{"compound": "MnZrGeN3", "space_group": "P1", "method": "r²SCAN", "max. atomic moment [μ_B]": 3.88, "μ0M [T]": 0.00, "absolute DOS spin polarization at EF [%]": 1, "energy gain of the FM state over the most stable alternative spin configuration [meV per magnetic atom]": -222}
{"compound": "CmTeI", "space_group": "Pmmn", "method": "r²SCAN+rVV10", "ρ_calc [g/cm^3]": 6.99, "E_hull (compound itself excluded from the hull) [meV per atom]": 24, "cohesive energy Ec [eV/atom]": 4.22}
{"compound": "monoclinic NiAs₂S₄", "space_group": "C2/m, #12", "method": "r²SCAN+rVV10", "remark": "the magnetic order is undecided", "net spin moment [μ_B/atom]": 0.10}
{"compound": "rhombohedral As₂TeSe₂", "space_group": "R3̄m, #166", "method": "r²SCAN+D4", "ΔEf [eV/atom]": 0.04}
{"compound": "tetragonal Rb₂K₂ZrPo₄", "space_group": "P4̄2c, #112", "method": "r²SCAN", "ρ_calc [g/cm^3]": 4.56, "E_hull (compound itself excluded from the hull) [meV per atom]": -8, "cohesive energy Ec [eV/atom]": 3.01}
{"compound": "triclinic Bi₂NiSiS₆", "space_group": "P1̄, #2", "method": "r²SCAN+rVV10", "ΔEf [eV/atom]": -0.47}
{"compound": "monoclinic MgMnScO₄", "space_group": "Cm, #8", "method": "r²SCAN+U", "remark": "the magnetic order is undecided", "max. atomic moment [μ_B]": 3.25, "μ0M [T]": 0.20, "energy gain of the FM state over the most stable alternative spin configuration [meV per magnetic atom]": -65}
{"compound": "Nb2V3Ge", "space_group": "R-3m", "system": "(21-31) surface", "method": "GGA-PBEsol", "surface energy σ [J m-2]": 2.61}
{"compound": "orthorhombic LaCrMoN₄", "space_group": "Pnma, #62", "method": "r²SCAN", "ρ_calc [g/cm^3]": 5.67, "cohesive energy Ec [eV/atom]": 5.55}
{"compound": "tetragonal Ba₂Bi₂OSe₄", "space_group": "P4/mmm, #123", "method": "r²SCAN", "ρ_calc [g/cm^3]": 6.62, "E_hull (compound itself excluded from the hull) [meV per atom]": 274, "cohesive energy Ec [eV/atom]": 3.64}
{"compound": "rhombohedral Ni₃CoO₄", "space_group": "R3̄m, #166", "method": "HSE", "calculated energy gap [eV]": 3.81}
{"compound": "monoclinic Ge₂WO₅", "space_group": "P2₁/c, #14", "method": "r²SCAN", "net spin moment [μ_B/atom]": 0.00}
{"compound": "monoclinic CaPb(CO₃)₂", "space_group": "P2₁/c, #14", "method": "r²SCAN", "ΔEf [eV/atom]": -1.96}
{"compound": "Y2MgS4", "space_group": "I-4m2", "method": "HSE", "calculated energy gap [eV]": 1.79, "observed": "Y2MgS4 (monoclinic): band gap 2.38 eV"}
{"compound": "tetragonal SrI₂", "space_group": "P4₂/mnm, #136", "method": "r²SCAN", "ρ_calc [g/cm^3]": 3.84, "E_hull (compound itself excluded from the hull) [meV per atom]": 20, "cohesive energy Ec [eV/atom]": 3.37, "observed": "SrI2 (Pbca): density 4.42 g/cm³, cohesive energy 224.2 kcal/mol, or 3.241 eV per atom"}
{"compound": "triclinic TcCCl₇", "space_group": "P1̄, #2", "method": "r²SCAN+rVV10", "ΔEf [eV/atom]": -0.70}
{"compound": "tetragonal PNO₅", "space_group": "I4̄, #82", "method": "r²SCAN+rVV10", "ΔEf [eV/atom]": -1.13}
{"compound": "Ti2AsF", "space_group": "P21/m", "method": "r²SCAN+rVV10", "ρ_calc [g/cm^3]": 5.42, "E_hull (compound itself excluded from the hull) [meV per atom]": 87, "cohesive energy Ec [eV/atom]": 5.27, "DOS at EF [per eV per atom]": 0.45}
{"compound": "rhombohedral Co₇Pt₆", "space_group": "R3̄m, #166", "method": "r²SCAN", "max. atomic moment [μ_B]": 2.15, "μ0M [T]": 1.11, "absolute DOS spin polarization at EF [%]": 69, "energy gain of the FM state over the most stable alternative spin configuration [meV per magnetic atom]": 39}
{"compound": "(010)-oriented orthorhombic Sr₃Sc₂O₆ surface", "space_group": "Cmce, #64", "method": "r²SCAN", "surface energy σ [J m-2]": 0.87}
{"compound": "Fr2PtSb2", "space_group": "Cmcm", "method": "r²SCAN+rVV10", "volume [Å³/atom]": 40.0}
{"compound": "orthorhombic BiFe₃O₆", "space_group": "Pna2₁, #33", "method": "r²SCAN+U+rVV10", "max. atomic moment [μ_B]": 3.92, "μ0M [T]": 0.00, "energy gain of the FM state over the most stable alternative spin configuration [meV per magnetic atom]": -193}
{"compound": "orthorhombic MgAl₂SnO₆", "space_group": "Pna2₁, #33", "method": "r²SCAN", "net spin moment [μ_B/atom]": 0.00}
{"compound": "Mg2TiNbO5N", "space_group": "P1", "method": "r²SCAN", "ΔEf [eV/atom]": -2.77}
{"compound": "rhombohedral SrMo₂O₅", "space_group": "R3̄m, #166", "method": "r²SCAN", "max. atomic moment [μ_B]": 0.99, "μ0M [T]": 0.00, "absolute DOS spin polarization at EF [%]": 0.00}
{"compound": "cubic ordered Cs₁.₅Rb₀.₅PbSn", "space_group": "P23, #195", "method": "r²SCAN+rVV10", "shear modulus [GPa]": 4, "elastic modulus (E) [GPa]": 12}
{"compound": "triclinic PbAlF₇", "space_group": "P1̄, #2", "method": "r²SCAN", "ρ_calc [g/cm^3]": 5.75, "cohesive energy Ec [eV/atom]": 4.22}
{"compound": "orthorhombic Te₂SO₇", "space_group": "Pmn2₁, #31", "system": "spin polarization neglected", "method": "r²SCAN+rVV10", "volume [Å³/atom]": 14.2, "observed": "Te2SO7 (Pmn21): volume 14.33 Å³/atom (diffraction)"}
{"compound": "GdCo", "space_group": "I41/amd", "method": "r²SCAN", "ΔEf [eV/atom]": -0.07}
{"compound": "α-quartz SiO2", "space_group": "P3221", "method": "diffusion Monte Carlo on cohesion (with LDA's fixed nodes)", "DMC cohesive energy [eV/atom]": 6.51, "observed": "cohesive energy 6.27 eV per atom (quartz)"}
{"compound": "orthorhombic SrIr₂O₅", "space_group": "Pbcm, #57", "method": "r²SCAN", "calculated energy gap [eV]": 0.00}
{"compound": "monoclinic LaBiSbO₆", "space_group": "P2₁/c, #14", "method": "r²SCAN+rVV10", "ρ_calc [g/cm^3]": 7.52, "E_hull (compound itself excluded from the hull) [meV per atom]": 13}